First-principles data

When MnTi6TeO16 in No. 35 is calculated with r2SCAN+U, the magnetic moment is 0.0 Bohr magnetons per atom.

When ordered CsI0.8Br0.2 in No. 65 is calculated with HSE06 hybrid DFT, the magnetic moment is 0.0 Bohr magnetons per atom.

When AgNiF4 in No. 10 is calculated with r2SCAN+U, the magnetic moment is 0.2 Bohr magnetons per atom.

We ran r2SCAN+rVV10 on Mg5O4Te in No. 129 and found that its magnetic moment is 0.0 Bohr magnetons per atom.

We ran HSE06 hybrid DFT on NaBe2(BO3)F2 in R32 and found that its magnetic moment is 0.0 Bohr magnetons per atom.

We ran HSE06 hybrid DFT on cubic perovskite TlMnCl3 and found that its magnetic moment is 0.0 Bohr magnetons per atom.

We ran HSE06 hybrid DFT on Li2Pt in No. 191 and found that its magnetic moment is 0.0 Bohr magnetons per atom.

When Ta4W4Mo in No. 164 is calculated with r2SCAN meta-GGA, the magnetic moment is 0.0 Bohr magnetons per atom.

When Sr3Fe2O5 in Cmmm is calculated with r2SCAN+U, the magnetic moment is 0.0 Bohr magnetons per atom.

We ran r2SCAN+U on NiReO3 in No. 163 and found that its magnetic moment is 0.0 Bohr magnetons per atom.

We ran r2SCAN+rVV10 on CsReBr2Cl2 in No. 15 and found that its magnetic moment is 0.0 Bohr magnetons per atom.

We ran r2SCAN meta-GGA on ThNi2Ge2 in No. 139 and found that its magnetic moment is 0.0 Bohr magnetons per atom.

We ran r2SCAN meta-GGA on La(AsF6)F2 in No. 15 and found that its magnetic moment is 0.0 Bohr magnetons per atom.

We ran r2SCAN+U on NiRuF7 in No. 74 and found that its magnetic moment is 0.1 Bohr magnetons per atom.

We ran HSE06 hybrid DFT on LiBePO4 in No. 9 and found that its magnetic moment is 0.0 Bohr magnetons per atom.

When NaAu3Si in R-3m is calculated with r2SCAN meta-GGA, the magnetic moment is 0.0 Bohr magnetons per atom.

When Os5ZnB4 in P3m1 is calculated with DFT (PBE), the magnetic moment is 0.0 Bohr magnetons per atom.

We ran r2SCAN+U on MnO2 in No. 141 and found that its magnetic moment is 0.0 Bohr magnetons per atom.

When MoBr3 in No. 12 is calculated with rev-vdW-DF2, the magnetic moment is 0.0 Bohr magnetons per atom.

We ran r2SCAN meta-GGA on RbK2OI in No. 123 and found that its magnetic moment is 0.0 Bohr magnetons per atom.

When Mo4Fe2C in Fd-3m is calculated with r2SCAN meta-GGA, the magnetic moment is 0.6 Bohr magnetons per atom.

We ran r2SCAN+rVV10 on BaBiAlS4 in No. 14 and found that its magnetic moment is 0.0 Bohr magnetons per atom.

When LiAuF4 in C2/m is calculated with HSE06 hybrid DFT, the magnetic moment is 0.0 Bohr magnetons per atom.

We ran r2SCAN+U on BiMnO3 in No. 146 and found that its magnetic moment is 0.8 Bohr magnetons per atom. When BiMnO3 (monoclinic distorted perovskite, C2/c) is measured, the saturation moment per atom is 0.72 μB (ceramic, 5 K, magnetometry).